{"compound": "Zr₂RuGe₂", "space_group": "P4/mbm, #127", "method": "HSE06", "volume [Å³ per atom]": 17.3}
{"compound": "Mg2RuH6", "space_group": "Fm-3m", "system": "+1% uniaxial strain along [111]", "method": "MACE-MPA-0 (machine-learned potential)", "volume [Å³ per atom]": 8.2}
{"compound": "La₄Zn₂Al", "space_group": "R3̄m, #166", "method": "PBEsol", "volume [Å³ per atom]": 27.4}
{"compound": "MgZrAu", "space_group": "P6̄2m, #189", "method": "HSE06", "volume [Å³ per atom]": 19.9}
{"compound": "Pt₃HgIn₂", "space_group": "P4/mmm, #123", "system": "(001) biaxial strain, ε = +4.5%", "method": "PET-OMAD-S (machine-learned potential)", "volume [Å³ per atom]": 17.4}
{"compound": "NbMo₃Se₆Te₂", "space_group": "P3m1, #156", "method": "r²SCAN+D3(BJ)", "volume [Å³ per atom]": 22.0}
{"compound": "Ge3Sn2SeTe4", "space_group": "Imm2", "system": "+3% biaxial strain in the (001) plane", "method": "LDA", "volume [Å³ per atom]": 28.0}
{"compound": "GeBr₂", "space_group": "P3̄m1, #164", "method": "LDA", "volume [Å³ per atom]": 27.1, "experimental value": "GeBr2 (P21/c): volume 30.49 Å³/atom (diffraction)"}
{"compound": "ZrSe₃", "space_group": "P2₁/m, #11", "system": "under uniaxial strain of +1.6% in the [001] direction", "method": "GFN1-xTB (tight binding)", "remark": "doubtful: it relaxed to a cell whose proportions differ from the given one's by over 8%", "volume [Å³ per atom]": 22.2, "experimental value": "unstrained ZrSe3 (P21/m): volume 23.74 Å³/atom (diffraction)"}
{"compound": "ZrGe", "space_group": "Pnma", "system": "-1.5% biaxial strain in the (001) plane", "method": "r2SCAN", "volume [Å³ per atom]": 18.4}
{"compound": "mawsonite Cu₆Fe₂SnS₈", "system": "(001) biaxial strain, ε = +1.5%", "method": "PET-OMat-S (machine-learned potential)", "remark": "not the ground state", "volume [Å³ per atom]": 18.1, "experimental value": "unstrained Cu6Fe2SnS8 (P-4m2): volume 18.22 Å³/atom (diffraction)"}
{"compound": "Zr₂WSi₂", "space_group": "P4/mbm, #127", "system": "(001) biaxial strain, ε = +0.8%", "method": "TM", "volume [Å³ per atom]": 16.9}
{"compound": "Ti₄VGe₃", "space_group": "I4/mcm, #140", "system": "under uniaxial strain of +1.2% in the [110] direction", "method": "PET-OMAD-S (machine-learned potential)", "volume [Å³ per atom]": 15.1}
{"compound": "Sc₃As₂Te", "space_group": "P3̄m1, #164", "method": "LAK", "volume [Å³ per atom]": 22.9}
{"compound": "Au₄Al₅", "space_group": "P1̄, #2", "method": "BEEF-vdW", "volume [Å³ per atom]": 17.1}
{"compound": "Cd₆S₅Se", "space_group": "R3m, #160", "system": "at 2 GPa", "method": "PET-MAD-S 1.6 (machine-learned potential)", "volume [Å³ per atom]": 25.1}